SbGa4AlN6 (P3m1); GGA-PBE; crystal density 5.657 g/cm³; ⟨dNN⟩ 1.975 Å; cell length a 3.225 Å; c-axis length 16.68 Å; average nearest-neighbor distance at the 4-coordinate Sb site 2.311 Å
La2InFeO6 (R-3); GGA-PBEsol; crystal density 6.975 g/cm³; ⟨dNN⟩ 2.091 Å; cell length a 5.752 Å; c-axis length 13.57 Å; average nearest-neighbor distance at the 6-coordinate In site 2.148 Å
Sn2Bi2Te5 (R3m); rev-vdW-DF2; crystal density 6.930 g/cm³; ⟨dNN⟩ 3.070 Å; cell length a 4.417 Å; c-axis length 55.04 Å; average nearest-neighbor distance at the 3-coordinate Sn site 3.009 Å
LiBa2LaTi4O12 (I4/mmm); DFT-LDA; crystal density 5.705 g/cm³; ⟨dNN⟩ 2.086 Å; cell length a 5.494 Å; c-axis length 15.51 Å; average nearest-neighbor distance at the 12-coordinate Ba site 2.785 Å
Sn2SO5 (C2/m); r2SCAN meta-GGA; crystal density 4.953 g/cm³; ⟨dNN⟩ 1.761 Å; cell length a 13.76 Å; b lattice parameter 5.554 Å; c-axis length 6.882 Å; angle β between the conventional lattice vectors a and c 117.0 deg [experiment: Sn2SO5 (P-421c): density 4.35 g/cm³ (calculated from X-ray cell)]
SrHfO2F2 (R3m); GGA-PBE; crystal density 6.840 g/cm³; ⟨dNN⟩ 2.194 Å; cell length a 3.800 Å; c-axis length 19.58 Å; average nearest-neighbor distance at the 8-coordinate Sr site 2.540 Å
NdBC (I4mm); GGA-PBEsol; crystal density 6.004 g/cm³; ⟨dNN⟩ 1.761 Å; cell length a 3.778 Å; c-axis length 6.475 Å; average nearest-neighbor distance at the 10-coordinate Nd site 2.717 Å
Zr4SSe4Te3 (Pm); rVV10; crystal density 5.526 g/cm³; ⟨dNN⟩ 2.750 Å; cell length a 6.559 Å; b lattice parameter 3.795 Å; c-axis length 13.23 Å; angle β between the conventional lattice vectors a and c 91.33 deg
CrPS4 (C2/m), no spin; rev-vdW-DF2; crystal density 3.361 g/cm³; ⟨dNN⟩ 2.228 Å [experiment: CrPS4 (C2): density 2.88 g/cm³ (directly measured density)]
Sr2TiRuO6 (I4/m); r2SCAN meta-GGA; crystal density 5.789 g/cm³; ⟨dNN⟩ 2.099 Å; cell length a 5.538 Å; c-axis length 7.859 Å; average nearest-neighbor distance at the 6-coordinate Ti site 1.953 Å
In2AlN2As (P3m1); GGA-PBEsol; crystal density 5.842 g/cm³; ⟨dNN⟩ 2.123 Å; cell length a 3.216 Å; c-axis length 11.41 Å; average nearest-neighbor distance at the 4-coordinate N site 2.052 Å
Sn5C3 (P-43m); GGA-PBEsol; crystal density 6.522 g/cm³; ⟨dNN⟩ 2.320 Å; cell length a 5.432 Å; average nearest-neighbor distance at the 4-coordinate Sn site 2.412 Å
rock-salt CdS (Fm-3m); GGA-PBE; crystal density 5.811 g/cm³; ⟨dNN⟩ 2.743 Å; cell length a 5.487 Å; closest interatomic contact involving cadmium 2.743 Å [experiment: a = 5.464 Å (powder); CdS (greenockite, hexagonal, P63mc): density 4.82 g/cm³]
Ba2ZrTaO6 (P4/mmm); GGA-PBE; crystal density 7.335 g/cm³; ⟨dNN⟩ 2.240 Å; cell length a 4.173 Å; c-axis length 8.357 Å; average nearest-neighbor distance at the 6-coordinate Zr site 2.108 Å
CSi7 (Pmm2); GGA-PBEsol; crystal density 2.528 g/cm³; ⟨dNN⟩ 2.131 Å; cell length a 3.614 Å; b lattice parameter 7.355 Å; c-axis length 5.155 Å; average nearest-neighbor distance at the 4-coordinate C site 1.993 Å
galena (PbS) (Fm-3m); GGA-PBE; crystal density 7.347 g/cm³; ⟨dNN⟩ 3.001 Å; cell length a 6.003 Å; average nearest-neighbor distance at the 6-coordinate Pb site 3.001 Å [experiment: density 7.57 g/cm³ (galena, X-ray cell), a = 5.94 Å (295 K, synchrotron X-ray powder diffraction)]
In2AsSb (P3m1); GGA-PBEsol (remark: doubtful); crystal density 5.637 g/cm³
NbMn2Al (Fm-3m), -0.5% biaxial strain in the (001) plane; GGA-PBE; crystal density 7.110 g/cm³; ⟨dNN⟩ 2.593 Å; minimum distance from Nb to its nearest neighbors 2.593 Å; longest Nb–X distance (X = first-shell neighbor) 2.593 Å; lattice strain perpendicular to the (001) planes 0.490 %
cuprite (red copper oxide); GGA-PBEsol; crystal density 6.322 g/cm³; ⟨dNN⟩ 1.827 Å; cell length a 4.220 Å; average nearest-neighbor distance at the 2-coordinate Cu site 1.827 Å [experiment: density 6.04 g/cm³ (298 K), a = 4.2 Å (cubic)]
AgAl3 (P-6m2); GGA-PBEsol; crystal density 4.812 g/cm³; ⟨dNN⟩ 2.793 Å; cell length a 2.888 Å; c-axis length 9.017 Å; average nearest-neighbor distance at the 12-coordinate Ag site 2.835 Å
half-Heusler TaFeSb (F-43m), -0.5% biaxial strain in the (001) plane; GGA-PBEsol; crystal density 11.75 g/cm³; ⟨dNN⟩ 2.544 Å; minimum distance from Ta to its nearest neighbors 2.544 Å; longest Ta–X distance (X = first-shell neighbor) 2.544 Å; lattice strain perpendicular to the (001) planes 0.317 %
WHfO4 (Cmmm); GGA-PBEsol; crystal density 9.975 g/cm³; ⟨dNN⟩ 2.025 Å; cell length a 6.768 Å; b lattice parameter 6.941 Å; c-axis length 3.022 Å; average nearest-neighbor distance at the 6-coordinate Hf site 2.061 Å
In2AlGaSb4 (P3m1); GGA-PBEsol; crystal density 5.317 g/cm³; ⟨dNN⟩ 2.706 Å; cell length a 4.467 Å; c-axis length 14.70 Å; average nearest-neighbor distance at the 4-coordinate Sb site 2.744 Å
cubic barium metatitanate (Pm-3m), +0.5% strain applied along the [110] axis; GGA-PBEsol; crystal density 6.116 g/cm³; ⟨dNN⟩ 2.156 Å; minimum distance from O to its nearest neighbors 1.988 Å; longest O–X distance (X = first-shell neighbor) 1.995 Å; average lateral strain -0.112 % [experiment: unstrained BaTiO3 (cubic perovskite, Pm-3m): density 6 g/cm³]
cubic perovskite strontium tin oxide; GGA-PBE; crystal density 6.074 g/cm³; ⟨dNN⟩ 2.226 Å; cell length a 4.112 Å; closest interatomic contact involving tin 2.056 Å [experiment: SrSnO3 (perovskite, Pnma): density 6.434 g/cm³ (from unit-cell volume)]
WZrSi2 (Pmc2_1); r2SCAN meta-GGA; crystal density 8.770 g/cm³; ⟨dNN⟩ 2.492 Å; cell length a 3.778 Å; b lattice parameter 5.029 Å; c-axis length 6.601 Å; average nearest-neighbor distance at the 7-coordinate Zr site 2.682 Å
InGaNSb (Pmm2); GGA-PBEsol; crystal density 6.420 g/cm³; ⟨dNN⟩ 2.209 Å; cell length a 3.286 Å; b lattice parameter 4.223 Å; c-axis length 5.971 Å; average nearest-neighbor distance at the 4-coordinate N site 2.115 Å
TaZrTe4 (P2/m); r2SCAN+rVV10; crystal density 7.522 g/cm³; ⟨dNN⟩ 2.824 Å; cell length a 6.635 Å; b lattice parameter 3.824 Å; c-axis length 6.808 Å; angle β between the conventional lattice vectors a and c 90.07 deg
TiCo (Pm-3m), -1.5% (001) biaxial strain; GGA-PBEsol; crystal density 7.057 g/cm³; ⟨dNN⟩ 2.537 Å; minimum distance from Co to its nearest neighbors 2.537 Å; longest Co–X distance (X = first-shell neighbor) 2.537 Å; lattice strain perpendicular to the (001) planes 2.263 %
Cr2SO9 (Cmmm); GGA-PBE; crystal density 3.267 g/cm³; ⟨dNN⟩ 1.711 Å; cell length a 6.892 Å; b lattice parameter 11.58 Å; c-axis length 3.568 Å; average nearest-neighbor distance at the 6-coordinate Cr site 1.818 Å
α-CsCl (Pm-3m), -1.5% biaxial strain in the (001) plane; GGA-PBEsol; crystal density 4.237 g/cm³; ⟨dNN⟩ 3.500 Å; minimum distance from Cl to its nearest neighbors 3.500 Å; longest Cl–X distance (X = first-shell neighbor) 3.500 Å; lattice strain perpendicular to the (001) planes 0.784 % [experiment: unstrained CsCl (Pm-3m): density 3.97 g/cm³ (288 to 298 K)]
CdZnSnO4 (Imma); GGA-PBEsol; crystal density 6.704 g/cm³; ⟨dNN⟩ 2.051 Å; cell length a 6.158 Å; b lattice parameter 6.402 Å; c-axis length 9.061 Å; average nearest-neighbor distance at the 6-coordinate Sn site 2.110 Å